rhombohedral AsBrCd₂ in R3m, #160 by PBE+D3 → E_f -0.40 eV/atom
orthorhombic Cs₂S₃ in Cmc2₁, #36 by PBE+D3(BJ) → harmonic average of the effective mass of holes over crystal directions 3.247 m₀
rhombohedral CaSSrTe in R3m, #160, under uniaxial strain of -2% in the [0001] direction by HSE06@PBE → computed bandgap 2.50 eV
trigonal CO₈Si₃ in P3m1, #156 by PBE (remark: doubtful) → harmonic average of the effective mass of holes over crystal directions 1.429 m₀
rhombohedral InO₄ScZn in R3m, #160, under biaxial strain of +2.25% in the (112̄0) plane by PBEsol → V/N 12.9 Å³/atom
tetragonal Al₂O₆SrZr in P4/mmm, #123, P = 4 GPa by HSE06@PBE → computed smallest valence-to-conduction band gap at the same k-point 4.330 eV
MgSnO2 in Imma, -1.2% uniaxial strain along [010] by HSE06@PBE → computed bandgap 2.32 eV
orthorhombic FeMnNi₂ in Imm2, #44 by PBEsol → density of electronic states g(E) within roughly 0.4 eV on either side of the Fermi level 1.365 states/eV per atom, maximum local spin moment 2.273 Bohr magnetons
Li5TaO5 in C2/m, +0.75% uniaxial strain along [100] by rVV10 → strain energy 0.173 meV/atom, uniaxial normal stress (compression negative) 1.036 GPa
trigonal MoO₆Tl₂ in P3̄1m, #162 by PBEsol → E_f -1.18 eV/atom
Cs3KRb2Cl3Br3 in Cmm2, +3.6% biaxial strain in the (010) plane by r²SCAN → computed smallest valence-to-conduction band gap at the same k-point 4.639 eV
rhombohedral B₂HgO₆Ti in R3̄, #148, biaxially strained by +1.5% in the (0001) plane, cell otherwise fixed by PBE → computed bandgap 1.92 eV
monoclinic InO₃Sc in P2/m, #10 by PBE → ρ 5.647 g/cc, average distance from each atom to its closest neighbor 2.108 Å, a 5.842 Å, b-axis lattice constant 3.456 Å, c-axis lattice parameter 6.054 Å, lattice angle β of the conventional cell 91.33 degrees
orthorhombic Co₂Fe₃Ni₇ in Amm2, #38, under uniaxial strain of -1% in the [001] direction by PBEsol → V/N 10.5 Å³/atom
2H-Se₂W in P6₃/mmc, #194, under biaxial strain of +1% in the (0001) plane by PBE+D3(BJ) → lowest zone-centre optic mode frequency (negative when imaginary) 25.39 cm-1, ⟨ε_∞⟩ 13.16
Co4Fe4CO in Pmmm by PBEsol → net magnetization 1.51 Bohr magnetons per atom
hexagonal O₃W in P6/mmm, #191 by PBE → relative total energy (Im3̄ phase taken as zero) 2.75 meV/atom
BrIn₂P, nanosheet by PBEsol (remark: doubtful: the k-points may have missed a band edge, or a crossing of bands) → ionization potential 5.51 eV
orthorhombic CuGaSeTe in I2₁2₁2₁, #24, biaxially strained by +3% in the (001) plane, cell otherwise fixed by LDA → lowest zone-centre optic mode frequency (negative when imaginary) 64.07 cm-1
hexagonal GaN₆Sc₅ in P6̄m2, #187 by AM05 (remark: doubtful: it includes the strain energy of another functional's geometry) → E_f -1.74 eV/atom
SrTaP2Br in Ima2 by PBE → density of electronic states g(E) within roughly 0.2 eV on either side of the Fermi level 0.228 states/eV per atom
orthorhombic LaNaO₆Zr₂ in Pmma, #51, under biaxial strain of +1.2% in the (010) plane by r²SCAN (remark: doubtful) → harmonic average of the effective mass of holes over crystal directions 1.230 m₀
tetragonal AgC₂Sc in P4/nmm, #129 by LDA (remark: doubtful: it includes the strain energy of another functional's geometry) → E_f 0.18 eV/atom
S₆SnTiV, nanosheet by revPBE → WF 5.72 eV
rhombohedral CdCl₂ in R3̄m, #166, under uniaxial strain of +2% in the [112̄0] direction by PET-OMat-S+D3(BJ) (machine-learned potential) → V/N 25.4 Å³/atom [experiment: unstrained CdCl2 (R-3m): volume 24.94 Å³/atom (diffraction)]
trigonal C₄Si₂TaTi in P3m1, #156 by PET-OMAD-S (machine-learned potential) → C44 50.88 GPa
simple cubic Ge in Pm3̄m, #221 by r²SCAN → density of electronic states g(E) within roughly 0.2 eV on either side of the Fermi level 0.438 states/eV per atom
orthorhombic Si₂TiW in Imm2, #44, under uniaxial strain of +1% in the [001] direction by revPBE → density of electronic states g(E) within roughly 0.2 eV on either side of the Fermi level 0.369 states/eV per atom, average electron speed at the Fermi level 5.045 10⁵ m/s
calomel (ClHg) by B3LYP → computed bandgap 3.62 eV [experiment: band gap 3.5 eV]
Sr2TiRuO6 in P4/mmm, at 2 GPa by PBE → V/N 12.1 Å³/atom
WMoS2Se2 in P-6m2 by PBE+D3(BJ) → E_f -0.81 eV/atom
Ga3AlO6 in R3 by HSEsol → computed bandgap 4.70 eV [experiment: Al0.5Ga1.5O3 (alloy, monoclinic beta, C2/m): band gap 5.15 eV (film, XPS energy loss onset)]